At the HSE06 level, silver telluride (Ag₂Te) (Pbcm, #57) shows an E_form of -0.15 eV/atom. As measured, Ag2Te (P21/c) has a formation enthalpy of -37.2 kJ/mol (298 K).
At the HSE06 level, gallium oxide (Ga₂O₃) (Cc, #9) shows a theoretical band gap Eg of 4.34 eV. In the lab, Ga2O3 (C2/m) shows a band gap of 4.66 eV.
At the a learned potential, on a structure that the potential relaxed and DFT didn't level, Na₄Al₃Ge₃O₁₂I (P4̄3n, #218) shows a MLIP-relaxed volume (no DFT relaxation) of 16.59 Å³/atom, a formation energy from a machine-learning potential on its own relaxed structure without DFT relaxation of -2.519 eV/atom and a MLIP energy above competing phases (MLIP-relaxed structure, no DFT relaxation) of -20 meV atom⁻¹. Experimentally, it has a volume of 16.79 Å³/atom (diffraction).
According to anisotropic Eliashberg theory in PBEsol, with spin-orbit coupling, Th2PdC2 (I4/mmm) has an anisotropic Eliashberg Tc with SOC of 0.2 K.
At the HSE06 level, copper beryllium indium telluride (CuBe₂InTe₄) (I4̄2m, #121) shows a theoretical band gap Eg of 1.56 eV.
According to r2SCAN+rVV10, RbGeBr₃ (R3c, #161) has a D_calc of 3.94 g/cm³, a ΔE vs. competing phases of 17 meV atom⁻¹ and an E_coh of 3.04 eV/atom.
At the r2SCAN+rVV10 level, LuTe2 (Immm) shows a frequency of the lowest-lying optic mode at the zone centre of 60 cm⁻¹ and a highest Γ-point phonon frequency without LO–TO splitting of 180 cm⁻¹.
According to phonons alone in PBEsol, at 300 K, the Li-Pt-Be compound LiPt₂Be (Fm3̄m, #225) has an electron MFP at room temperature of 40.3 nm.
At the G0W0@r2SCAN (with r2SCAN's spin-orbit coupling added) level, InGeS (R3̄m, #166) shows a theoretical Eg^dir (G0W0+SOC) of 1.09 eV and a theoretical Eg,dir − Eg (G0W0+SOC) of 0.00 eV.
At the r2SCAN+rVV10 level, strontium gallium niobium oxide (Sr₂GaNbO₆) (I4/m, #87) shows a D_calc of 5.92 g/cm³, a ΔE vs. competing phases of -46 meV atom⁻¹ and an E_coh of 6.13 eV/atom.
At the r2SCAN+rVV10 level, barium calcium cadmium antimonide (BaCaCdSb₂) (Cmc2₁, #36) shows an E_form of -1.07 eV/atom.
At the r2SCAN+rVV10 level, thallium tin sulfide (Tl₄SnS₃) (P4/ncc, #130) shows an E_form of -0.42 eV/atom.
At the r2SCAN level, Nb3PdAu (I4mm) shows an electrical resistivity due to phonon scattering at room temperature along the least resistive direction of 18.57 μΩ cm, a resistivity anisotropy ρ_max/ρ_min of 1.91, a phonon-limited resistivity at 77 K from the Ziman formula (r2SCAN) of 3.53 μΩ cm, a temperature coefficient of resistivity (TCR) due to electron-phonon scattering at room temperature, calculated with r2SCAN of 0.36 % per K, a τ_Drude (300 K, r2SCAN) of 12.6 fs and an intraband plasma energy at the r2SCAN level of 4.19 eV.
According to r2SCAN, Bi₂O₂Se (I4/mmm, #139) (remark: without LO-TO splitting) has a highest optical phonon frequency at Γ of 433 cm⁻¹.
According to r2SCAN+D4, Te4I4Br4 (I-4) has a volume of 42.1 Å³/atom.
At the r2SCAN level, ZnBe(CN₂)₂ (Cm, #8) shows a volume of 11.1 Å³/atom.